Computed values

Compound	Space group	System	Functional	Remark	Result	expt.
ordered Ga0.4Al0.6P0.6As0.4	No. 160	+0.5% biaxial strain in the (0001) plane	r²SCAN+rVV10	-	energy relative to the unstrained cell 0.634 meV/atom; mean in-plane stress, positive in tension 0.950 GPa	-
Ag3AuTe2	No. 155	-	vdW-DF3-opt2	-	hole mass (harmonic mean over directions) 0.712 m_e	-
D022 TaNi3	No. 139	-2.4% biaxial strain in the (100) plane	EAM (force field)	without LO-TO splitting	top optical phonon 308 cm⁻¹	-
Lu2Al2GaN5	R-3m	-3.6% uniaxial strain along [1-100], other dimensions held	PET-OMAD-S (machine-learned potential)	-	energy relative to the unstrained cell 21.08 meV/atom; uniaxial stress, positive in tension -18.39 GPa	-
iridium(IV) oxide	No. 136	-	r²SCAN	-	volume 10.6 Å³ per atom	volume 10.68 Å³/atom (diffraction)
Sc3Al	No. 139	-	r²SCAN	-	volume 21.8 Å³ per atom	-
ZrRh2Pd	No. 123	-	LAK	-	density of states within about 0.2 eV of the Fermi level 1.026 states/eV per atom; mean Fermi velocity 3.520 10⁵ m/s	-
GaAlAsN	P3m1	-	r²SCAN	-	density of states within about 0.2 eV of the Fermi level 0.114 states/eV per atom	-
IrRhZnAl	No. 216	-0.8% biaxial strain in the (110) plane	HSE06	-	volume 13.2 Å³ per atom	-
FeRh3Al2	No. 123	-	HSE06	-	net moment 0.75 μB per atom	-
TaBiV2O10	No. 38	-	HSE06	-	theoretical band gap 2.44 eV	-
K2VCl3F	Immm	-	HSE06	not the ground state	energy of formation -2.28 eV per atom	-
CsTlIn2I4	No. 10	+0.5% uniaxial strain along [010]	PBEsol	-	theoretical band gap 1.74 eV	-
Hf5Te	No. 12	-	PBEsol	-	volume 21.5 Å³ per atom	-
TaHfMoRh	No. 99	-	r²SCAN	-	volume 16.9 Å³ per atom	-
LuAlSn	No. 187	-	HSE06	-	density of states within about 0.2 eV of the Fermi level 0.508 states/eV per atom; elastic constant C11 83.13 GPa; elastic constant C12 89.15 GPa; elastic constant C13 32.14 GPa; elastic constant C33 147.8 GPa; elastic constant C44 57.37 GPa	-
Y2SiMoO8	No. 82	on the lattice of Y2GeMoO8	r²SCAN	without LO-TO splitting	top optical phonon 882 cm⁻¹	-
ordered Ga0.75Al0.25P0.25As0.75	No. 156	+2% biaxial strain in the (0001) plane	r²SCAN	-	theoretical smallest direct gap 0.992 eV	-
NbWMo4	No. 35	-	HSE06	-	theoretical band gap 0.00 eV	-
ordered GaTe0.5S0.5	No. 160	at 1 GPa	rev-vdW-DF2	-	theoretical band gap 0.43 eV	-
SrFe2S4	No. 87	-	MS-PBEl	-	largest spin moment on one atom 3.360 μB	-
zinc-blende ZnSe	-	+3% uniaxial strain along [110]	r²SCAN	-	density 5.215 g/cm³; mean distance to the nearest neighbour 2.455 Å; shortest distance from Zn to its first shell of neighbours 2.455 Å; longest distance from Zn to its first shell of neighbours 2.472 Å; mean transverse strain -0.899 %	unstrained ZnSe (cubic, F-43m): density 5.266 g/cm³ (300 K)
Rb4AuI3	Cmmm	at 2 GPa	HLE17	-	theoretical smallest direct gap 4.062 eV	-
LiCd2AlSe4	No. 82	-	DD-r²SCANH	-	theoretical smallest direct gap 3.228 eV	-
ordered Mg0.2Hg0.8Se0.2Te0.8	No. 44	at 4 GPa	r²SCAN	-	longest distance from Hg to its first shell of neighbours 2.772 Å; change in volume -7.749 %	-
Rh3MgIn2	No. 164	-	PBEsol	-	energy of formation -0.52 eV per atom	-
wurtzite zinc telluride	-	-2.4% biaxial strain in the (10-10) plane	Stillinger-Weber (force field)	-	energy relative to the unstrained cell 8.723 meV/atom; mean in-plane stress, positive in tension -2.146 GPa	-
InAl2N3	No. 119	+3% uniaxial strain along [110], other dimensions held	PBEsol	-	energy relative to the unstrained cell 8.158 meV/atom; uniaxial stress, positive in tension 7.418 GPa	-
BAl2N3	No. 36	-	r²SCAN	without LO-TO splitting	top optical phonon 910 cm⁻¹	-
Ba2ScO3F	No. 129	-2.4% uniaxial strain along [001]	r²SCAN	-	lowest optical phonon at the zone centre (negative if imaginary) 43.66 cm⁻¹	-
TaMoSiC3	P3m1	-	PBEsol	-	density of states within about 0.2 eV of the Fermi level 0.512 states/eV per atom; shear modulus (Hill average) 72.59 GPa; Young's modulus (Hill average) 196.5 GPa; elastic constant C11 361.7 GPa; elastic constant C12 138.5 GPa; elastic constant C13 149.6 GPa	-
HfNbAg	P4/nmm	-	SCAN	-	density of states within about 0.2 eV of the Fermi level 0.782 states/eV per atom	-